KTaS3 (Pm-3m); DFT-PBEsol; Hill-averaged Poisson ratio: 0.281; vL (polycrystal): 5.638 km s⁻¹; transverse wave speed cT in a polycrystalline solid: 3.114 km s⁻¹; Debye temperature derived from elastic moduli: 367.2 K
antifluorite lithium sulfide (Fm-3m); DFT-PBE; Hill-averaged Poisson ratio: 0.180; vL (polycrystal): 7.182 km s⁻¹; transverse wave speed cT in a polycrystalline solid: 4.486 km s⁻¹; Debye temperature derived from elastic moduli: 590.4 K
InB₃N₄ (P-43m); DFT-PBEsol; Hill-averaged Poisson ratio: 0.271; empirical Vickers hardness estimate: 22.70 GPa; vL (polycrystal): 9.498 km s⁻¹; transverse wave speed cT in a polycrystalline solid: 5.327 km s⁻¹; Debye temperature derived from elastic moduli: 883.8 K
zinc-blende ZnO, at 1.5 GPa; DFT-PBEsol; Hill-averaged Poisson ratio: 0.387; vL (polycrystal): 5.930 km s⁻¹; transverse wave speed cT in a polycrystalline solid: 2.547 km s⁻¹; Debye temperature derived from elastic moduli: 377.8 K; vs measured: ZnO (P63mc) at ambient pressure: longitudinal speed of sound 6.4 km/s (300 K), Debye temperature 419 K (298 K, from elastic constants, sound velocities); ZnO (wurtzite, P63mc) at ambient pressure: transverse speed of sound 2945 m/s, or 2.945 km/s; ZnO (zincite, P63mc) at ambient pressure: Poisson's ratio 0.357 (polycrystal, 298 K, 99% dense, ultrasonic interferometry)
antifluorite potassium telluride, at 3 GPa; DFT-PBEsol; Hill-averaged Poisson ratio: 0.398; vL (polycrystal): 3.401 km s⁻¹; transverse wave speed cT in a polycrystalline solid: 1.402 km s⁻¹; Debye temperature derived from elastic moduli: 140.7 K
half-Heusler LuNiSb (F-43m); DFT-PBEsol; Hill-averaged Poisson ratio: 0.240; vL (polycrystal): 4.452 km s⁻¹; transverse wave speed cT in a polycrystalline solid: 2.604 km s⁻¹; Debye temperature derived from elastic moduli: 318.3 K; vs measured: longitudinal speed of sound 4.5 km/s (polycrystal, 295 K, ultrasonic pulse measurement), transverse speed of sound 2.585 km/s (polycrystal, 295 K, ultrasonic pulse measurement)
rubidium (Im-3m); DFT-PBEsol; Hill-averaged Poisson ratio: 0.374; vs measured: Poisson's ratio 0.3 (bcc, 298 K)
rock-salt barium selenide (Fm-3m); DFT (LDA); Hill-averaged Poisson ratio: 0.269; vL (polycrystal): 3.814 km s⁻¹; transverse wave speed cT in a polycrystalline solid: 2.144 km s⁻¹; Debye temperature derived from elastic moduli: 218.9 K
half-Heusler TiNiGe; DFT-PBE; Hill-averaged Poisson ratio: 0.260; vL (polycrystal): 6.258 km s⁻¹; transverse wave speed cT in a polycrystalline solid: 3.565 km s⁻¹; Debye temperature derived from elastic moduli: 476.6 K; hole effective mass mh* harmonically averaged over directions: 0.876 m₀
inverse perovskite Ti₃InC; rev-vdW-DF2; Hill-averaged Poisson ratio: 0.252; vL (polycrystal): 6.779 km s⁻¹; transverse wave speed cT in a polycrystalline solid: 3.902 km s⁻¹; Debye temperature derived from elastic moduli: 521.1 K
rock-salt lead telluride; DFT-PBEsol; Hill-averaged Poisson ratio: 0.246; vL (polycrystal): 3.132 km s⁻¹; transverse wave speed cT in a polycrystalline solid: 1.817 km s⁻¹; Debye temperature derived from elastic moduli: 186.6 K; vs measured: Poisson's ratio 0.28 (rock salt, ultrasonic sound velocity), longitudinal speed of sound 2910 m/s (rock-salt, ultrasonic), transverse speed of sound 1610 m/s (300 K, ultrasonic pulse-echo), Debye temperature 129 K (from fit of thermal expansion V(T), neutron powder diffraction)
inverse perovskite La₃InN; DFT-PBEsol; Hill-averaged Poisson ratio: 0.240; vL (polycrystal): 4.356 km s⁻¹; transverse wave speed cT in a polycrystalline solid: 2.548 km s⁻¹; Debye temperature derived from elastic moduli: 284.1 K
half-Heusler NbRuSb; DFT-PBEsol; Hill-averaged Poisson ratio: 0.331; vL (polycrystal): 5.543 km s⁻¹; transverse wave speed cT in a polycrystalline solid: 2.788 km s⁻¹; Debye temperature derived from elastic moduli: 348.1 K
platinum (Fm-3m); DFT-PBEsol; Hill-averaged Poisson ratio: 0.394; vL (polycrystal): 4.201 km s⁻¹; transverse wave speed cT in a polycrystalline solid: 1.757 km s⁻¹; Debye temperature derived from elastic moduli: 240.1 K; vs measured: Poisson's ratio 0.377, longitudinal speed of sound 3.96 km/s (polycrystal, 293 K), transverse speed of sound 1730 m/s (293 K), Debye temperature 225 K (fcc, 298 K)
zinc-blende boron nitride; DFT-PBEsol; Hill-averaged Poisson ratio: 0.122; empirical Vickers hardness estimate: 58.87 GPa; vL (polycrystal): 16.06 km s⁻¹; transverse wave speed cT in a polycrystalline solid: 10.54 km s⁻¹; Debye temperature derived from elastic moduli: 1905 K; vs measured: Poisson's ratio 0.12 (single crystal, dense-aggregate value from single-crystal elastic constants), Knoop hardness 4500 kgf/mm², or 44.13 GPa (cubic, 298 K), longitudinal speed of sound 16420 m/s (zincblende, orientational average, from measured elastic moduli), transverse speed of sound 11200 m/s (zinc blende, orientational average, inelastic X-ray scattering), Debye temperature 1700 K (zincblende, derived from infrared spectrum, infrared spectroscopy)
rock-salt KBr (Fm-3m); DFT-PBEsol; Hill-averaged Poisson ratio: 0.276; vL (polycrystal): 3.066 km s⁻¹; transverse wave speed cT in a polycrystalline solid: 1.706 km s⁻¹; Debye temperature derived from elastic moduli: 172.5 K; vs measured: Poisson's ratio 0.276 (298 K, adiabatic, Hill average of single-crystal elastic constants, ultrasonic), longitudinal speed of sound 3.051 km/s (rock salt, single crystal, 300 K, Hill average of single-crystal constants, ultrasonic pulse), transverse speed of sound 1.696 km/s (rock salt, single crystal, 300 K, Hill average of single-crystal constants, ultrasonic pulse), Debye temperature 177 K (rock salt)
Ba₂MgWS₆ (Fm-3m); DFT-PBEsol; Hill-averaged Poisson ratio: 0.333; vL (polycrystal): 4.526 km s⁻¹; transverse wave speed cT in a polycrystalline solid: 2.265 km s⁻¹; Debye temperature derived from elastic moduli: 267.8 K
α-Sn (Fd-3m); DFT-PBEsol; Hill-averaged Poisson ratio: 0.277; empirical Vickers hardness estimate: 3.312 GPa; vL (polycrystal): 3.555 km s⁻¹; transverse wave speed cT in a polycrystalline solid: 1.973 km s⁻¹; Debye temperature derived from elastic moduli: 200.1 K; vs measured: Debye temperature 210 K (gray, calorimetric, low-temperature limit); Sn (I41/amd): Poisson's ratio 0.36, transverse speed of sound 1.594 km/s (293 K); Sn (body-centred tetragonal, I41/amd): Knoop hardness 7 kgf/mm²; Sn (phase not stated): longitudinal speed of sound 3.32 km/s (plate (bulk) velocity)
Li (Im-3m); DFT-PBEsol; Hill-averaged Poisson ratio: 0.358; vs measured: Poisson's ratio 0.36 (bcc, 298 K)
zinc telluride (F-43m); DFT (LDA); Hill-averaged Poisson ratio: 0.296; vL (polycrystal): 3.915 km s⁻¹; transverse wave speed cT in a polycrystalline solid: 2.109 km s⁻¹; Debye temperature derived from elastic moduli: 233.3 K; vs measured: Poisson's ratio 0.3 (isotropic average of measured elastic constants), longitudinal speed of sound 3.8 km/s (298 K), Debye temperature 226 K (sphalerite, 0 K)
B3 aluminum phosphide; PET-OMAD-S (machine-learned potential); Hill-averaged Poisson ratio: 0.279; vL (polycrystal): 7.724 km s⁻¹; transverse wave speed cT in a polycrystalline solid: 4.277 km s⁻¹; Debye temperature derived from elastic moduli: 518.6 K; vs measured: Debye temperature 687 K (300 K)
rock-salt strontium oxide; DFT (LDA); Hill-averaged Poisson ratio: 0.246; vL (polycrystal): 6.000 km s⁻¹; transverse wave speed cT in a polycrystalline solid: 3.483 km s⁻¹; Debye temperature derived from elastic moduli: 454.4 K; vs measured: Poisson's ratio 0.21 (cubic, 293 K, polycrystal average from single-crystal data), longitudinal speed of sound 5.674 km/s (300 K, Hill average of single-crystal elastic constants), transverse speed of sound 3.435 km/s (rock salt, single crystal, 298 K, Hill average from single-crystal constants, ultrasonic pulse), Debye temperature 438.1 K (rock salt, 298 K, from elastic constants, Hill average of single-crystal elastic constants, ultrasonic pulse)
CsCl-type cesium bromide; DFT (r2SCAN); Hill-averaged Poisson ratio: 0.247; vL (polycrystal): 2.546 km s⁻¹; transverse wave speed cT in a polycrystalline solid: 1.475 km s⁻¹; Debye temperature derived from elastic moduli: 142.0 K; vs measured: Poisson's ratio 0.27 (isotropic value compiled from measured elastic data), longitudinal speed of sound 2.464 km/s (CsCl structure, polycrystal, derived from elastic constants and density, VRH average), transverse speed of sound 1.393 km/s (CsCl structure, polycrystal, derived from elastic constants and density, VRH average), Debye temperature 149.5 K (CsCl structure, from elastic constants, near 0 K)
cubic rubidium telluride; PET-OMAD-S (machine-learned potential); Hill-averaged Poisson ratio: 0.294; vL (polycrystal): 2.477 km s⁻¹; transverse wave speed cT in a polycrystalline solid: 1.339 km s⁻¹; Debye temperature derived from elastic moduli: 120.8 K
iron pyrite (FeS₂); DFT-PBEsol; Hill-averaged Poisson ratio: 0.175; vL (polycrystal): 8.549 km s⁻¹; transverse wave speed cT in a polycrystalline solid: 5.368 km s⁻¹; Debye temperature derived from elastic moduli: 756.1 K; vs measured: Poisson's ratio 0.16 (pyrite), longitudinal speed of sound 7.9 km/s (pyrite, mean value for mineral), transverse speed of sound 5.05 km/s (pyrite), Debye temperature 645 K (from Debye-type fit to thermal expansion)
AlBNP (P3m1), -1% uniaxial strain along [11-20]; DFT-PBEsol; Hill-averaged Poisson ratio: 0.229; vL (polycrystal): 10.44 km s⁻¹; transverse wave speed cT in a polycrystalline solid: 6.186 km s⁻¹; Debye temperature derived from elastic moduli: 907.7 K
B3 beryllium telluride, at 4 GPa; DFT-PBEsol; Hill-averaged Poisson ratio: 0.258; vL (polycrystal): 4.988 km s⁻¹; transverse wave speed cT in a polycrystalline solid: 2.850 km s⁻¹; Debye temperature derived from elastic moduli: 342.9 K
cubic rubidium sulfide; DFT-PBE; Hill-averaged Poisson ratio: 0.293; vL (polycrystal): 3.028 km s⁻¹; transverse wave speed cT in a polycrystalline solid: 1.639 km s⁻¹; Debye temperature derived from elastic moduli: 159.2 K
sodium (C2/m); DFT-PBEsol (remark: doubtful); Hill-averaged Poisson ratio: 0.318; transverse wave speed cT in a polycrystalline solid: 1.785 km s⁻¹; Debye temperature derived from elastic moduli: 180.9 K; vs measured: Na (Im-3m): transverse speed of sound 1620 m/s, or 1.62 km/s (at 12 MHz), Debye temperature 158 K (low-temperature value); Na (bcc, Im-3m): Poisson's ratio 0.315 (90 K)
rock-salt hafnium carbide (Fm-3m), at 8 GPa; DFT-PBEsol; Hill-averaged Poisson ratio: 0.208; vL (polycrystal): 6.504 km s⁻¹; transverse wave speed cT in a polycrystalline solid: 3.949 km s⁻¹; Debye temperature derived from elastic moduli: 569.8 K; vs measured: HfC (Fm-3m) at ambient pressure: Poisson's ratio 0.166 (ceramic), Debye temperature 549 K (calorimetric, per gram-atom basis, average or preferred value, low-temperature heat capacity)
AlN (Fm-3m); DFT (LDA); Hill-averaged Poisson ratio: 0.164; vL (polycrystal): 11.92 km s⁻¹; transverse wave speed cT in a polycrystalline solid: 7.556 km s⁻¹; Debye temperature derived from elastic moduli: 1231 K; vs measured: AlN (P63mc): Poisson's ratio 0.238 (ceramic), longitudinal speed of sound 10500 m/s (ceramic), transverse speed of sound 6.27 km/s (ceramic, density 3.23 g/cm3), Debye temperature 966 K (single crystal, from elastic constants, average of measured single-crystal elastic constants)
rock-salt titanium carbide (Fm-3m), at 12 GPa; DFT-PBE; Hill-averaged Poisson ratio: 0.230; vL (polycrystal): 10.53 km s⁻¹; transverse wave speed cT in a polycrystalline solid: 6.237 km s⁻¹; Debye temperature derived from elastic moduli: 962.6 K; vs measured: TiC (Fm-3m) at ambient pressure: longitudinal speed of sound 10.09 km/s (ceramic, 96% dense, pulse-echo ultrasonic), transverse speed of sound 6.1 km/s (ceramic, 96% dense, pulse-echo ultrasonic), Debye temperature 935 K (single crystal, 295 K, from elastic constants, ultrasonic coherent pulse/cw velocities along [110]); TiC (face centered cubic, Fm-3m) at ambient pressure: Poisson's ratio 0.19